Simulation summary

SG4 predicts that tetragonal BeZnSe2 (space group #122) has a direction-averaged optical dielectric constant of 6.771, an orientationally averaged refractive index in the long-wavelength limit of 2.602 and an optical anisotropy Δn (ne − no) of -0.037.
DFT-LDA gives tetragonal RuBaAs (space group #129) (remark: doubtful: it includes the strain energy of another functional's geometry) a formation energy of -0.64 eV/atom.
HSE predicts that cubic InBa2PO6 (space group #225) (ε_biax = +1.5% in the (001) plane) (remark: without LO-TO splitting) has an ω_max(Γ) of 755 cm^-1.
PET-OMAD-S (machine-learned potential) gives ScGaAlN3 (space group I4mm) (at 16 GPa) a volume of 9.1 Å³/atom.
MACE-MPA-0 (machine-learned potential) predicts that orthorhombic SnPdNi2 (space group #63) (remark: without LO-TO splitting) has an ω_max(Γ) of 217 cm^-1.
MS1 gives triclinic TiFeF6 (space group #2) (remark: not the ground state; doubtful: it includes the strain energy of another functional's geometry) a formation energy of -2.96 eV/atom.
r²SCAN predicts that tetragonal Ga2ZnGeN4 (space group #121) has a calculated band-gap energy of 2.09 eV. Experiment gives Ga2ZnGeN4 (alloy, P63mc) a band gap of 3.02 eV.
MS1 gives rhombohedral HfBaS3 (space group #167) (remark: doubtful) a hole effective mass (harmonic mean over directions) of 0.382 mₑ.
r²SCAN predicts that tetragonal Ga2RhRu (space group #123) has a volume of 13.5 Å³/atom.
HSE predicts that CrNi2 (space group Cmcm) has a volume of 10.5 Å³/atom.
GGA-PBEsol gives rhombohedral TaLaBa2O6 (space group #148) (ε_[1-100] = +2.4%, uniaxial) (remark: without LO-TO splitting) an ω_max(Γ) of 763 cm^-1.
HSE predicts that tetragonal NbLa2AsO8 (space group #119) has a calculated min. direct gap of 6.068 eV.
HSEsol gives tetragonal ordered ZrTaSe0.75S0.25 (space group #107) an electronic density of states near the Fermi level (within about 0.4 eV) of 0.387 states/eV per atom.
HSE predicts that monoclinic KCs2H6N3 (space group #8) has a crystallographic density Dx of 2.738 g/cm^3, an average nearest-neighbour interatomic distance of 1.493 Å, a lattice parameter a of 13.05 Å, a cell length b of 4.817 Å, a c of 7.206 Å and a lattice angle β of the conventional cell of 109.2 °.
SevenNet-l3i5 (machine-learned potential) gives tetragonal NaRb5SOTe (space group #99) a bulk modulus of 14 GPa.
HSE predicts that monoclinic Au2ScLuO6 (space group #10) (with the lattice vectors of ScGaAu2O6) has a calculated band-gap energy of 2.09 eV.
SevenNet-0 (machine-learned potential) gives FeInAl2 (space group I4/mmm) a formation energy of 0.09 eV/atom.
SG4 predicts that rhombohedral ThSrBr6 (space group #148) has a volume of 38.3 Å³/atom.
RS-DDH gives orthorhombic ordered Mg0.5Cd0.5Te (space group #31) a calculated band-gap energy of 2.50 eV.
GGA-PBEsol gives hexagonal AuSrP (space group #187) (remark: without LO-TO splitting) an ω_max(Γ) of 237 cm^-1.
HISS gives tetragonal VRb2F4 (space group #139) a calculated band-gap energy of 4.35 eV.
SCAN predicts that orthorhombic MoTaNb2 (space group #35) has an electronic density of states near the Fermi level (within about 0.2 eV) of 0.986 states/eV per atom and a mean Fermi velocity ⟨vF⟩ of 5.184 10⁵ m/s.
r²SCAN gives monoclinic In2AsAlSb4 (space group #6) a crystallographic density Dx of 5.132 g/cm^3, an average nearest-neighbour interatomic distance of 2.704 Å, a lattice parameter a of 7.559 Å, a cell length b of 4.553 Å, a c of 8.259 Å and a lattice angle β of the conventional cell of 111.3 °.
HSE predicts that tetragonal CdCs2Cl2Br2 (space group #139) (remark: without LO-TO splitting) has an ω_max(Γ) of 189 cm^-1.